C10H10CoI (Cmcm): calculated and measured properties

Volume
- experiment: 11.25 Å³/atom (150 K, diffraction)
- calculated, r2SCAN+rVV10: 10.73 Å³/atom